Calculated properties

[SOGGA11-X] Ga2BPAs2 (space group Imm2), (001)-plane biaxial strain: +3%, cell clamped out of plane: calculated bandgap energy = 2.76 eV
[DFT (LDA)] Ti2VSSe5 (space group P3m1), [11-20], [1-100] shear strain component = +3%: calculated bandgap energy = 0.00 eV
[optB88-vdW] PdSn3 (space group Pmmn), +1% biaxial strain in the (001) plane, other dimensions held: calculated bandgap energy = 0.00 eV
[DFT-PBEsol] BaSrPb2Zn2N4 (space group Amm2): heat of formation = -0.07 eV per atom
[DFT-PBEsol] YCu2Ga2 (space group P4/nmm): length of lattice vector a = 4.072 Å, c = 9.945 Å, density = 7.157 g/cc, mean nearest-neighbour (NN) spacing = 2.530 Å
[DFT-PBEsol] SrMg3Ge8O20 (space group Pm) (remark: doubtful): orientationally averaged effective hole mass (harmonic average) = 3.148 m0
[PBEsol+DMFT] MnBBiO (space group Pmc21): maximum PM-phase persistent d-shell moment = 4.592 μ_B, largest unscreened (instantaneous) d-shell local moment = 4.641 μ_B
[DFT-HSE06] Rb3KZn2Pb2 (space group Pm): calculated bandgap energy = 0.50 eV
[DFT-PBEsol] In2Sn7 (space group P-31m), +0.5% (0001) biaxial strain (remark: doubtful): E_strained − E_unstrained = 0.654 meV per atom
[DFT-HSE06] Sr4TaSbN2O6 (space group Amm2): calculated bandgap energy = 4.04 eV
[DFT-PBEsol] 8H-ZnS, -2.4% (11-20) biaxial strain: average volume per atom = 18.7 Å3/atom; vs experimental value: unstrained ZnS (8-layer polytype, P63mc): volume = 19.71 Å³/atom (diffraction)
[PET-OMat-S+D3(BJ) (machine-learned potential)] POBr3 (space group Aem2): average volume per atom = 30.1 Å3/atom; vs experimental value: POBr3 (Pnma): volume = 29.13 Å³/atom (diffraction)
[DFT-r2SCAN] W2CoNi2Si4 (space group P3m1): density = 8.725 g/cc, mean nearest-neighbour (NN) spacing = 2.335 Å, length of lattice vector a = 3.716 Å, c = 10.45 Å, ⟨d⟩ from the W site to its 7 NNs = 2.556 Å
[rev-vdW-DF2] Nb2Re2Se5Te3 (space group P3m1): heat of formation = -0.35 eV per atom
[MACE-MPA-0 (machine-learned potential)] Hf2MnNi2 (space group Immm): lowest zone-center optical phonon frequency (negative if imaginary) = 79.90 cm^-1
[PBEsol+DMFT] IrNi11 (space group P-62m): maximum PM-phase persistent d-shell moment = 0.366 μ_B, largest unscreened (instantaneous) d-shell local moment = 1.061 μ_B, quasi-particle mass in units of the bare band mass = 2.091
[DFT-HSE06] CdSn4Se5 (space group I4/m), +1.5% (001) biaxial strain: calculated bandgap energy = 0.24 eV
[DFT-r2SCAN] Cu2Ga2SSe3 (space group P1): orientationally averaged effective hole mass (harmonic average) = 0.278 m0
[DFT-PBEsol] TiMnIrSn (space group F-43m): polycrystalline Poisson's ratio ν (Hill average) = 0.299, longitudinal sound speed in the polycrystalline material = 5.514 km s⁻¹, speed of sound (shear waves, polycrystal) = 2.951 km s⁻¹, ΘD (elastic) = 401.3 K
[GW (G0W0 from PBEsol)] Ca2TiGeO6 (space group I4/m): photon energy at which the absorption coefficient reaches 10 μm⁻¹ = 5.575 eV, reflectance (589 nm) = 11.90 %, n at 589 nm = 2.053, k (589 nm) = 0.000, n at 193 nm = 2.114, k (193 nm) = 1.306
[TM] Ru3Ir (space group Immm): density of states N(E) averaged over approximately EF ± 0.2 eV = 1.615 states/eV per atom, Fermi velocity averaged over the Fermi surface = 3.055 10⁵ m/s
[DFT-HSE06] SmAg2Zn (space group R-3m): calculated bandgap energy = 0.00 eV
[optB88-vdW] SnSSe (space group I2_12_12_1) (remark: doubtful: it relaxed to a cell whose proportions differ from the given one's by over 8%): heat of formation = -0.33 eV per atom
[DFT-PBEsol] ordered Ga0.8Al0.2P (space group I-4m2), under 6 GPa pressure: median optical excitation energy = 4.665 eV